First-principles data

When the molybdenum boride Mo5B6 [Cmmm, #65] (+2% biaxial strain in the (010) plane) is calculated with PET-OMat-S (machine-learned potential), the volume per atom is 10.2 Å³ per atom. When the tantalum niobium vanadium oxide Ta3NbV4O20 [Pm, #6] is calculated with PBE+U, the volume per atom is 17.1 Å³ per atom. We ran r²SCAN on SnWO5 [Pmm2] and found that its volume per atom is 14.0 Å³ per atom. When Li2CdSnS4 (Pmn21) is measured, the volume is 22.48 Å³/atom (296 K, diffraction). We ran r²SCAN on the lithium cadmium tin sulfide Li2CdSnS4 [I-42m, #121] and found that its volume per atom is 22.7 Å³ per atom. We ran GGA-PBE on Ti3Hf2C2N3 [Imm2, #44] (+1% biaxial strain in the (001) plane) and found that its volume per atom is 11.0 Å³ per atom. When BaCaYAsO6 [F-43m, #216] is calculated with GGA-PBE, the volume per atom is 13.6 Å³ per atom. When NiCuAl [I4mm] (+1% biaxial strain in the (100) plane) is calculated with GGA-PBE, the volume per atom is 12.2 Å³ per atom. When AlBAs2 [R3m, #160] is calculated with LDA, the volume per atom is 18.0 Å³ per atom. In experiments on PbHfO3 (Pbam), the volume is 13.97 Å³/atom (diffraction). When cubic PbHfO3 [Pm-3m, #221] is calculated with PBE+U, the volume per atom is 14.3 Å³ per atom. In experiments on ZnSe (F-43m), the volume is 22.76 Å³/atom (diffraction). When the zinc selenide ZnSe [R3m, #160] is calculated with GGA-PBEsol, the volume per atom is 22.4 Å³ per atom. In experiments on TiAl2 (Cmmm), the volume is 16.09 Å³/atom (diffraction). When the Ti-Al compound TiAl2 [I4/mmm, #139] is calculated with GGA-PBEsol, the volume per atom is 15.9 Å³ per atom. We ran SevenNet-0 (machine-learned potential) on ThSbSe [P4/nmm] and found that its volume per atom is 26.9 Å³ per atom. Experimentally, LaNbO4 (C2/c) has a volume of 13.85 Å³/atom (diffraction). When t-LaNbO4 is calculated with PET-MAD-S 1.6+D3(BJ) (machine-learned potential), the volume per atom is 14.0 Å³ per atom. We ran GGA-PBEsol on the potassium lanthanum neodymium oxide K2LaNdO4 [I-4m2, #119] and found that its volume per atom is 17.2 Å³ per atom. When ScNbH2 [Pmmm] (+2.4% biaxial strain in the (100) plane) is calculated with GGA-PBE, the volume per atom is 12.1 Å³ per atom. We ran r²SCAN on the Pd-Au-Sn compound PdAuSn2 [P-3m1, #164] and found that its volume per atom is 21.3 Å³ per atom. We ran PET-OMAD-S (machine-learned potential) on the indium gallium aluminum sulfide In2GaAlS6 [P-6m2, #187] (at 1 GPa) and found that its volume per atom is 20.4 Å³ per atom. We ran GGA-PBEsol on CaTaSbO6 [F-43m, #216] and found that its volume per atom is 13.3 Å³ per atom. When the zirconium selenide ZrSe2 [P-3m1, #164] is calculated with PBE+D3(BJ), the volume per atom is 24.3 Å³ per atom. When the molybdenum telluride Mo4Te3 [R-3m, #166] (+0.8% biaxial strain in the (0001) plane) is calculated with PET-OMAD-S (machine-learned potential), the volume per atom is 19.2 Å³ per atom. When Zr3HfO8 [Amm2] (-1.5% biaxial strain in the (001) plane) is calculated with MACE-MPA-0+D3(BJ) (machine-learned potential), the volume per atom is 11.2 Å³ per atom. When MgZnSi2N4 [P2_1, #4] (-3% uniaxial strain along [001]) is calculated with MACE-MPA-0 (machine-learned potential), the volume per atom is 10.6 Å³ per atom. When the bismuth vanadium selenide BiVSe4 [P2_1/m, #11] (started as P21) is calculated with GGA-PBEsol, the volume per atom is 30.4 Å³ per atom. We ran GGA-PBEsol on the gallium aluminum arsenide Ga3AlAs4 [P-4m2, #115] (+2% biaxial strain in the (001) plane) and found that its volume per atom is 23.5 Å³ per atom. We ran EAM (force field) on the Co-Ag-Cu compound CoAg2Cu [P-6m2, #187] (-0.5% biaxial strain in the (0001) plane) and found that its volume per atom is 14.5 Å³ per atom. Experiment gives unstrained LiNbO3 (R3c) a volume of 10.61 Å³/atom (293 K, diffraction). When LiNbO3 [P21/c] (-0.75% uniaxial strain along [100]) is calculated with PET-OMAD-S (machine-learned potential), the volume per atom is 11.9 Å³ per atom. We ran GGA-PBEsol on the scandium aluminum nitride Sc3AlN4 [Cmmm, #65] (-1.6% biaxial strain in the (001) plane) and found that its volume per atom is 10.3 Å³ per atom. When the thallium manganese aluminum oxide Tl2MnAlO4 [Imma, #74] is calculated with PBE+U, the volume per atom is 13.4 Å³ per atom. When the magnesium zinc oxide MgZn2O3 [I-4m2, #119] (-0.5% biaxial strain in the (100) plane) is calculated with rigid-ion Morse (force field), the volume per atom is 11.7 Å³ per atom. When the lanthanum scandium aluminum oxide La2ScAlO6 [R-3, #148] (-0.8% biaxial strain in the (0001) plane) is calculated with SevenNet-l3i5+D3(BJ) (machine-learned potential), the volume per atom is 12.0 Å³ per atom. When the magnesium iron oxide MgFeO2 [C2/m, #12] is calculated with GGA-PBEsol (remark: not the ground state), the volume per atom is 9.5 Å³ per atom. When BC2N [P222_1, #17] is calculated with MS2, the volume per atom is 5.8 Å³ per atom.